First-principles data

Calculations on TaW3Ni2 [Fmm2] with HSE06 hybrid DFT (remark: without LO-TO splitting) yield a highest-frequency Γ mode without LO–TO splitting of 362 cm⁻¹. With r2SCAN meta-GGA, we obtain for enargite-type Cu3PS4 (-1.5% biaxial strain in the (010) plane) a distance from S to its farthest first-shell neighbor of 2.298 Å and an out-of-plane strain normal to (010) of 1.355 %. Calculations on CsCl-type PdAl (-1.2% biaxial strain in the (001) plane) with HSE06 hybrid DFT (remark: doubtful: the k-mesh, or the interpolation on it, may be too coarse) yield a cell volume per atom of 14.1 Å^3/atom. With DFT (PBEsol), we obtain for Zn3CdSSe2Te [P1] (-0.8% uniaxial strain along [001]) a frequency of the lowest Γ-point optical mode (negative values denote imaginary frequencies) of 56.19 cm⁻¹. Calculations on NbRu5Al4 [P4/mmm, No. 123] with r2SCAN meta-GGA yield an electronic density of states near the Fermi level (within about 0.2 eV) of 0.581 states/eV per atom. Calculations on zinc-blende GaAs [F-43m, No. 216] with PET-OMAD-S (machine-learned potential) yield a cell volume per atom of 22.7 Å^3/atom. Experimentally, it has a volume of 22.59 Å³/atom (diffraction). With HISS, we obtain for Fe5Co [P-62m, No. 189] (remark: doubtful: the reference from which the result counts may be unsound) an alloy formation energy referenced to the P63/mmc phases of cobalt and iron of 214.9 meV atom⁻¹. Calculations on K3YNb2O8 [P-3m1, No. 164] with HSE06 hybrid DFT yield a calculated smallest direct gap of 6.026 eV. With DFT (PBEsol), we obtain for Li3UO4 [I4/mmm, No. 139] (remark: without LO-TO splitting) a highest-frequency Γ mode without LO–TO splitting of 599 cm⁻¹. Calculations on TiZrCrRu [P4mm, No. 99] with r2SCAN meta-GGA yield an electronic density of states near the Fermi level (within about 0.2 eV) of 0.785 states/eV per atom, an average vF of 3.219 10⁵ m/s, a near-EF spin polarization of -69.90 % and a largest local spin magnetic moment μ_spin of 2.301 μB. With r2SCAN meta-GGA, we obtain for Ga2AsBi [R3m] (on the lattice of Ga2AsSb) an electronic density of states near the Fermi level (within about 0.2 eV) of 0.055 states/eV per atom. With mBEEF, we obtain for Li3VO4 [P-43m, No. 215] a cell volume per atom of 10.4 Å^3/atom. Experimentally, Li3VO4 (Pmn21) has a volume of 10.65 Å³/atom (diffraction). With r2SCAN meta-GGA, we obtain for CaMgZn2Al [I-4m2, No. 119] an E_form of -0.24 eV/atom. With r2SCAN+rVV10, we obtain for PbAs2Te4 [R-3m] a cell volume per atom of 29.7 Å^3/atom. With HSE06 hybrid DFT, we obtain for Be2Sn2P3Sb [C2, No. 5] a cell volume per atom of 21.5 Å^3/atom. Calculations on KNa2VO4 [I-42m, No. 121] (at 7.5 GPa) with vdW-DF3-opt2 yield a calculated smallest direct gap of 3.829 eV. With DFT-LDA, we obtain for CsCl-type ScAg a cell volume per atom of 18.6 Å^3/atom. When ScAg (Pm-3m) is measured, the volume is 19.86 Å³/atom (diffraction). Calculations on TiAuAl [P-6m2, No. 187] with rSCAN yield an electronic density of states near the Fermi level (within about 0.2 eV) of 0.722 states/eV per atom, an average vF of 3.326 10⁵ m/s and an E − E(F-43m) of 4.76 meV atom⁻¹. With MACE-MPA-0 (machine-learned potential), we obtain for LiCaCoH6 [F-43m] (-2% biaxial strain in the (110) plane) a cell volume per atom of 8.5 Å^3/atom. With DFT (PBEsol), we obtain for Cd5OTe4 [I-4m2] a me* of 0.04 mₑ. With r2SCAN meta-GGA, we obtain for W2C [Pnnm, No. 58] a calculated density of 16.91 g/cc, a mean NN distance of 2.112 Å, a lattice parameter a of 4.683 Å, a unit-cell edge length b of 5.273 Å, a lattice parameter c of 3.021 Å and an average W-site bond length (3 nearest neighbors) of 2.115 Å. In experiments on W2C (phase not stated), the density is 17.15 g/cm³ (given as specific gravity). Calculations on TiRu2 [Cmmm, No. 65] with DFT (PBEsol) yield a cell volume per atom of 14.0 Å^3/atom. Calculations on Ti3Si4C7 [R3m, No. 160] (+2% biaxial strain in the (10-10) plane) with r2SCAN meta-GGA yield a cell volume per atom of 11.8 Å^3/atom. With HSE06 hybrid DFT, we obtain for Sr2PtH4 [I4/mmm, No. 139] a calculated band-gap energy of 1.39 eV. With r2SCAN meta-GGA, we obtain for KNaNb2O6 [Pm] a cell volume per atom of 12.7 Å^3/atom. With HSE06 hybrid DFT, we obtain for Mg2Ti2Pd [I4/mmm] an electronic density of states near the Fermi level (within about 0.2 eV) of 0.874 states/eV per atom, an elastic modulus C13 of 48.51 GPa, an elastic modulus C33 of 139.2 GPa and an elastic modulus C44 of 57.94 GPa. With r2SCAN meta-GGA, we obtain for ZrPdAl [P63/mmc, No. 194] a ρ0 × λ (∥ c) of 9.847 10⁻¹⁶ Ω m². With DFT (PBEsol), we obtain for Ni4Au [R-3m] a magnetic moment of 0.47 Bohr magnetons per atom. With MS2, we obtain for ordered Cd0.5Mg0.5O [P4/mmm, No. 123] a cell volume per atom of 11.6 Å^3/atom. Calculations on BaS3 [Aea2, No. 41] (-2.4% uniaxial strain along [010]) with r2SCAN meta-GGA yield a cell volume per atom of 28.6 Å^3/atom. When unstrained BaS3 (P21212) is measured, the volume is 24.16 Å³/atom (diffraction). Calculations on SrAuZn2Sn [I4mm, No. 107] with r2SCAN meta-GGA yield a lattice parameter a of 4.482 Å, a lattice parameter c of 11.28 Å, a calculated density of 7.831 g/cc and a mean NN distance of 2.804 Å. With OFR2, we obtain for IrWO5 [I4mm, No. 107] a calculated band-gap energy of 0.00 eV.